| crystal | space group | system | method | remark | result | measured |
|---|---|---|---|---|---|---|
| fluorite-type CoSi2 | Fm-3m | (111) surface, 15.5 Å film | DFT-PBE | - | work function Φ 5.08 eV | CoSi2 (Fm-3m): work function 4.55 eV (polycrystal) |
| VW3S8 | Pmm2, #25 | - | PBE+D3(BJ) | - | density of states within about 0.4 eV of the Fermi energy 0.234 states/eV per atom | - |
| Ag2GeS3 | Cmc21 | - | DFT-PBEsol | - | a 11.68 Å; b 6.897 Å; cell parameter along the c axis 6.431 Å; ρ 4.932 g cm⁻³; mean nearest-neighbour (NN) spacing 2.304 Å; shortest interatomic distance d_min 2.190 Å | a = 11.791, b = 7.079, c = 6.344 Å (diffraction, on the paper's own axes), density 4.828 g/cm³ (orthorhombic, calculated from lattice parameters, X-ray) |
| Al3P2As | I-4m2, #119 | (100) face, 5.9 Å thin film | HSE06@PBE | - | theoretical minimum direct band gap 1.205 eV | - |
| HfZrCN | P4/mmm | neutral Zr vacancy, 32-atom cell, from the pure elements | DFT-PBE | doubtful: it includes the strain energy of another functional's geometry | E_f 6.05 eV | - |
| AlGaInP3 | P3m1, #156 | (11-20) face, 5.9 Å thin film | DFT-PBEsol | - | ionization potential 5.47 eV | - |
| Pd2GeSi | Pmn21 | - | PET-OMAD-S (machine-learned potential) | without LO-TO splitting | highest optical phonon frequency at Γ 361 cm^-1 | - |
| Ag3Cu3In2 | Pmm2 | - | optB88-vdW | - | density of states within about 0.4 eV of the Fermi energy 0.314 states/eV per atom | - |
| NiCoGeSi | P21, #4 | (001) face, 9.1 Å thin film | DFT-PBE | doubtful: it includes the strain energy of another functional's geometry | E_surf 0.99 J m⁻² | - |
| Zn2HgTe3 | P3m1, #156 | - | PET-OMat-S+D3(BJ) (machine-learned potential) | - | lowest q = 0 optical phonon frequency ν_opt (minus sign if imaginary) 22.21 cm^-1 | - |
| ordered LiTa0.5Nb0.5O3 | R3, #146 | neutral Nb monovacancy (VNb), calculated in a cell of 40 atoms | DFT-PBE | doubtful | net spin magnetization integrated over the cell 5 μ_B | - |
| face-centered cubic Ni | - | - | DFT-PBE | - | density of states within about 0.2 eV of the Fermi energy 1.606 states/eV per atom; Fermi-surface average of v_F 2.919 10⁵ m/s; electron spin polarization in an energy window around E_F -79.59 %; maximum atom-resolved spin moment 0.659 μ_B | ordered moment 0.6 μB (fcc, for Ni, 0 K, neutron diffraction) |
| NbTaSrBa3O9 | P3m1, #156 | - | DFT-r2SCAN | - | V/N 15.6 Å^3/atom | - |
| RhNb | P4/mmm, #123 | Mo replacing Nb (MoNb), site fraction 1/16 | PET-OMAD-S (machine-learned potential) | - | substitution energy 0.35 eV | - |
| CsTlSnF6 | P3m1 | - | DFT-PBE | - | shear modulus (VRH average) 5.69 GPa; Hill-averaged Young's modulus 13.98 GPa; highest zone-center phonon frequency of the computed cell 522.0 cm^-1; Poisson's ratio (Hill) 0.228; aggregate compressional wave velocity V_P 1.823 km s⁻¹; polycrystalline transverse sound velocity 1.082 km s⁻¹ | - |
| MgCuAl2 | - | (001) film, about 11 Å thick, with Ga for the outermost Al | DFT-PBEsol | doubtful | density of states within about 0.2 eV of the Fermi energy 0.489 states/eV per atom | - |
| tetragonal PdO | P42/mmc | - | DFT-r2SCAN | - | theoretical energy separation between the highest filled and lowest empty states 0.000 eV | - |
| HfSTe | P3m1, #156 | 2D slab, 1L nanosheet | PBE+D3(BJ) | - | density of states within about 0.2 eV of the Fermi energy 0.225 states/eV per atom | - |
| CSi3 | P3m1, #156 | (11-20) face, 5.1 Å thin film | DFT-r2SCAN | - | E_surf 1.06 J m⁻² | - |
| SnHfTe4 | Imma, #74 | Cl replacing Te (ClTe) (next to 2 Hf and 1 Sn), Cl doping level: 12.5% | optB86b-vdW | - | density of states within about 0.4 eV of the Fermi energy 0.409 states/eV per atom | - |
| SnSi2Ge3 | P3m1, #156 | neutral antisite Ge on the Sn sublattice (GeSn), calculated in a cell of 24 atoms | DFT-PBEsol | - | average outward displacement of the defect's nearest neighbors -0.117 Å; largest displacement of a host atom 0.140 Å | - |
| InP | - | (110)-oriented slab, ~8 Å thick, outermost P replaced by As | PW91 | - | theoretical minimum direct band gap 1.115 eV | - |
| Pd | Fm-3m | (111) surface, 9.0 Å film | DFT-r2SCAN | doubtful: it includes the strain energy of another functional's geometry | E_surf 1.52 J m⁻² | Pd (fcc, Fm-3m): mean surface energy 2.1 J/m² |
| ordered Ga0.5Al0.5As0.5Sb0.5 | P3m1, #156 | - | r2SCAN+D3(BJ) | - | V/N 25.5 Å^3/atom | - |
| ZrTiCN | P4mm, #99 | - | DFT-r2SCAN | - | formation energy -1.49 eV atom⁻¹ | - |
| wurtzite AlAs | P63mc | (10-10) surface, 13.9 Å film | rev-vdW-DF2 | - | theoretical minimum direct band gap 1.745 eV | bulk AlAs (F-43m): smallest direct gap 3.02 eV (298 K, at zone centre) |
| ZnPdMg2 | P4/mmm, #123 | (110) face, 6.8 Å thin film | revPBE | - | theoretical bandgap energy 0.00 eV | - |
| SnPt3S8 | P-3m1 | sheet, 1 layer | DFT-HSE06 | - | electron affinity 4.54 eV | - |
| GeSi4C | Cm | (010) surface, 7.1 Å film | DFT-PBEsol | - | E_surf 1.33 J m⁻² | - |
| Hf4CN3 | Pm-3m | - | DFT-r2SCAN | doubtful: it includes the strain energy of another functional's geometry | alloy formation enthalpy from the Fm-3m parent compounds HfN and HfC -52.20 meV per atom | - |
| Pb2Mo | P6222, #180 | (0001) face, 12.6 Å thin film | DFT-PBEsol | doubtful: the cell's symmetry or starting geometry may have kept it from a lower structure | E_surf 0.76 J m⁻² | - |
| brookite TiO2 | Pbca, #61 | (010) face, 9.3 Å thin film | CHGNet 0.3.0 (machine-learned potential) | - | E_surf 0.72 J m⁻² | TiO2 (brookite, Pbca): mean surface energy 1 J/m² (calorimetry) |